Heusler Co2MnGe
functional: r2SCAN
heat of formation: -0.3 eV per atom
experiment: formation enthalpy -127 kJ/mol (give or take 0.031, at 298 K, by direct synthesis calorimetry)

Ag2NiTeO6 in R3, No. 146
functional: r²SCAN+U
heat of formation: -0.8 eV per atom

Mn5FeAs2Se2 in P4mm, No. 99
functional: r2SCAN
heat of formation: -0.4 eV per atom

ThZr2N4 in Fd-3m
functional: r²SCANh
heat of formation: -1.8 eV per atom

ordered CaSn0.5Si0.5O2I0.5Br0.5 in P-1, No. 2
functional: r²SCAN+rVV10
heat of formation: -2.6 eV per atom

FeCoNi6 in Fm-3m, No. 225
functional: r2SCAN
heat of formation: -0.1 eV per atom

La2Ti2O7 in P21
functional: SCAN
heat of formation: -3.7 eV per atom

KNaMgGeO4 in Pca2_1, No. 29
functional: r²SCAN+rVV10
heat of formation: -2.2 eV per atom

Cs3VTe4 in P2_13, No. 198
functional: r²SCAN+rVV10
heat of formation: -1.0 eV per atom

AgZnAuI4 in I-4
functional: r2SCAN
heat of formation: -0.4 eV per atom

ordered Sn0.125Ge0.875Te in R3m, No. 160
functional: r²SCAN+rVV10
heat of formation: -0.1 eV per atom

Ba2Cd(BO3)2 in Ccce, No. 68
functional: r²SCAN0
heat of formation: -2.6 eV per atom